Computed values

[r²SCAN+rVV10] Sb3As in R3: net spin moment = 0.00 μB/atom
[HSEsol] Rb2As3 in Fmmm, orthorhombic: net spin moment = 0.00 μB/atom
[r2SCAN] KAlICl3 in Pna2_1, orthorhombic: theoretical density = 2.28 g/cm^3, cohesive energy = 3.39 eV/atom
[r²SCAN+rVV10] RbSrLaI6 in P312, trigonal: formation energy = -1.78 eV/atom
[r²SCAN, at 300 K with vibrations] Mg5B6O14 in P-1: vibrationally corrected r²SCAN volume at 300 K = 9.81 Å^3/atom
[r2SCAN] Nd3Pt3Bi4 in R3m: atomic volume = 28.0 Å^3/atom
[PBE] LiScNiGe in F-43m, cubic: net spin moment = 0.00 μB/atom
[HSE06] TlInSi2Se6 in P1, triclinic: computed band gap Eg = 3.20 eV
[r²SCAN+rVV10] BiCuHgOSe2 in P2_1/m, monoclinic: theoretical density = 8.92 g/cm^3, energy relative to competing phases = 126 meV/atom, cohesive energy = 3.08 eV/atom
[HSE06] Li5GeN3 in C2221: computed min. direct gap = 4.08 eV
[r²SCAN+U] CrVWO6 in P4_2nm, tetragonal: computed min. direct gap = 1.23 eV
[r2SCAN] CdNpO4 in Cmmm, orthorhombic: modulus of rigidity = 41 GPa, elastic modulus (E) = 112 GPa
[r2SCAN] La3Co4Ge4 in I4/mmm: maximum magnetic moment on an individual atom = 1.26 Bohr magnetons, volume magnetization μ0M = 0.00 T, unsigned degree of spin polarisation at EF = 0.0 %, magnetic energy difference ΔE = E_other − EFM (lowest-energy other order) = -27 meV per magnetic atom
[HSE06] AlAsO3 in R-3: computed min. direct gap = 5.73 eV
[BEEF-vdW] iron(III) selenide (Fe2Se3) in Cc, monoclinic: maximum magnetic moment on an individual atom = 3.10 Bohr magnetons, volume magnetization μ0M = 0.00 T, magnetic energy difference ΔE = E_other − EFM (lowest-energy other order) = -478 meV per magnetic atom
[r2SCAN] ZnHfF6 in P42/m: formation energy = -3.48 eV/atom
[HSE06] Rb2Ge3O7 in R-3: atomic volume = 13.8 Å^3/atom
[r2SCAN] MnFe5Zr2F25 in Pmm2: theoretical density = 3.20 g/cm^3, energy relative to competing phases = 68 meV/atom, cohesive energy = 4.83 eV/atom, electronic DOS g(EF) = 0.29 per eV per atom
[r2SCAN] ordered Na0.25Li0.75SiF5 in I4_1/a, tetragonal: net spin moment = 0.00 μB/atom
[r²SCAN+rVV10] CsMgP in P4/nmm, tetragonal: net spin moment = 0.00 μB/atom
[r2SCAN] ordered Cs0.25Li0.75Cl in I-4m2, tetragonal: formation energy = -2.10 eV/atom
[PBE] Li3Rh5Ir4 in Imm2, orthorhombic: theoretical density = 13.20 g/cm^3, energy relative to competing phases = -17 meV/atom, cohesive energy = 5.40 eV/atom, electronic DOS g(EF) = 0.78 per eV per atom
[rev-vdW-DF2] dichlorine monoxide (Cl2O) in I4_1/amd, tetragonal: net spin moment = 0.00 μB/atom
[r²SCAN+rVV10] Li3Mg2Fe2N4 in C2, monoclinic: theoretical density = 3.55 g/cm^3, energy relative to competing phases = 131 meV/atom, cohesive energy = 3.91 eV/atom
[PBE0] NaLi2AlF6 in Iba2, orthorhombic: formation energy = -3.35 eV/atom
[r²SCANh] AgBS3 in Cc, monoclinic: formation energy = -0.30 eV/atom
[r²SCAN linear response, Monte Carlo] TlCoBr3 in R-3c, rhombohedral, transition: Néel: Néel temperature from linear-response theory = 286 K
[r²SCAN+rVV10] γ-CsPbI3 in Pnma: formation energy = -1.17 eV/atom; vs expt.: formation enthalpy = -538.9 kJ/mol (solution calorimetry in DMSO)
[PBE] ReGa2Ge in P2_1/c, monoclinic, no spin: computed band gap Eg = 0.21 eV
[r2SCAN] CaFe2S4 in C2/c, monoclinic: theoretical density = 2.75 g/cm^3, cohesive energy = 4.37 eV/atom
[r²SCANh] monoclinic hafnium oxide: atomic volume = 11.5 Å^3/atom; vs expt.: volume = 11.53 Å³/atom (diffraction)
[r²SCAN+U] lithium nickel oxide (LiNiO2) in C2/m, monoclinic: atomic volume = 8.4 Å^3/atom